{"compound": "monoclinic Al3InO6", "space_group": "#12", "method": "MACE-MPA-0 (machine-learned potential)", "bulk modulus [GPa]": 144}
{"compound": "rhombohedral MgGeO3", "space_group": "#148", "system": "lattice fixed to that of MgTiO3", "method": "PBE", "bulk modulus [GPa]": 135, "expt.": "unstrained MgGeO3 (ilmenite, R-3): bulk modulus 195 GPa (diamond-anvil powder XRD)"}
{"compound": "TiNi3", "space_group": "Pm-3m", "system": "on the lattice of FeNi3", "method": "SevenNet-0 (machine-learned potential)", "bulk modulus [GPa]": 252}
{"compound": "trigonal AlGaAsSb", "space_group": "#156", "method": "PET-OMat-S (machine-learned potential)", "bulk modulus [GPa]": 54}
{"compound": "Sn3SiGe4", "space_group": "P-43m", "method": "PBE", "bulk modulus [GPa]": 51}
{"compound": "trigonal Mg4As2O9", "space_group": "#147", "system": "P-3-ordered, unlike-pair fraction 67%", "method": "MACE-MPA-0 (machine-learned potential)", "bulk modulus [GPa]": 140}
{"compound": "trigonal InScN2", "space_group": "#164", "method": "PET-OMat-S (machine-learned potential)", "bulk modulus [GPa]": 177}
{"compound": "Ni3Al7", "space_group": "Im-3m", "method": "EAM (force field)", "bulk modulus [GPa]": 93}
{"compound": "orthorhombic AuYLiP2", "space_group": "#47", "method": "PET-OMAD-S (machine-learned potential)", "bulk modulus [GPa]": 94}
{"compound": "tetragonal BiLaRb", "space_group": "#139", "method": "MACE-MPA-0 (machine-learned potential)", "bulk modulus [GPa]": 19}
{"compound": "NbO", "space_group": "Pm-3m", "method": "AM05", "bulk modulus [GPa]": 264}
{"compound": "GaP", "system": "lattice fixed to that of InP", "method": "LDA", "bulk modulus [GPa]": 23, "expt.": "unstrained GaP (zinc blende, F-43m): bulk modulus 87.5 GPa (single crystal, single-crystal XRD in diamond anvil cell)"}
{"compound": "cubic NbC", "method": "PBEsol", "bulk modulus [GPa]": 323, "expt.": "bulk modulus 311 GPa (NaCl type)"}
{"compound": "monoclinic CsGeBrI2", "space_group": "#8", "method": "MACE-MPA-0 (machine-learned potential)", "bulk modulus [GPa]": 11}
{"compound": "gray tin (Sn)", "method": "WC", "bulk modulus [GPa]": 43, "expt.": "bulk modulus 43 GPa (diamond cubic (alpha))"}
{"compound": "rock-salt InN", "system": "under 3 GPa pressure", "method": "GFN1-xTB (tight binding)", "bulk modulus [GPa]": 140, "expt.": "InN (rocksalt, Fm-3m) at ambient pressure: bulk modulus 170 GPa"}
{"compound": "monoclinic Au3RbS2", "space_group": "#12", "method": "MACE-MPA-0 (machine-learned potential)", "bulk modulus [GPa]": 14}
{"compound": "PdAuSn8", "space_group": "C222", "method": "PET-MAD-S 1.6 (machine-learned potential)", "bulk modulus [GPa]": 54}
{"compound": "RuIr3Si8", "space_group": "C2/m", "method": "PET-OMat-S (machine-learned potential)", "bulk modulus [GPa]": 182}
{"compound": "hexagonal ZrSiC2", "space_group": "#186", "method": "SevenNet-l3i5 (machine-learned potential)", "bulk modulus [GPa]": 143}
{"compound": "cubic NiReGe", "space_group": "#216", "method": "MACE-MPA-0 (machine-learned potential)", "bulk modulus [GPa]": 195}
{"compound": "Ba3HfZr2O9", "space_group": "P4/mmm", "method": "SevenNet-0+D3(BJ) (machine-learned potential)", "bulk modulus [GPa]": 162}
{"compound": "trigonal TiTlCsBr6", "space_group": "#156", "method": "PBEsol", "bulk modulus [GPa]": 10}
{"compound": "cubic In4Pt", "space_group": "#229", "method": "SevenNet-0 (machine-learned potential)", "bulk modulus [GPa]": 68}
{"compound": "cubic Hf4C3N", "space_group": "#221", "method": "PET-MAD-S 1.6 (machine-learned potential)", "bulk modulus [GPa]": 222}
{"compound": "rhombohedral Cu3NaOS", "space_group": "#160", "method": "PBE", "bulk modulus [GPa]": 36}
{"compound": "trigonal VTiC", "space_group": "#156", "method": "MACE-MPA-0 (machine-learned potential)", "bulk modulus [GPa]": 201}
{"compound": "rock-salt InSb", "space_group": "#225", "method": "SevenNet-l3i5 (machine-learned potential)", "bulk modulus [GPa]": 49, "expt.": "InSb (zincblende, F-43m): bulk modulus 47.4 GPa"}
{"compound": "orthorhombic TiSrO3", "space_group": "#63", "system": "lattice fixed to that of SrHfO3", "method": "PBE", "bulk modulus [GPa]": 88, "expt.": "unstrained TiSrO3 (Pm-3m): bulk modulus 174.1 GPa (adiabatic)"}
{"compound": "cubic HgLu2S4", "space_group": "#227", "method": "MACE-MPA-0 (machine-learned potential)", "bulk modulus [GPa]": 60}
{"compound": "tetragonal RuHfSr2O6", "space_group": "#123", "method": "SevenNet-0 (machine-learned potential)", "bulk modulus [GPa]": 155}
{"compound": "tetragonal Ge", "space_group": "#96", "method": "PET-MAD-S 1.6 (machine-learned potential)", "bulk modulus [GPa]": 56, "expt.": "bulk modulus 76 GPa (Ge-III, st12, pressure derivative fixed at 5, compression)"}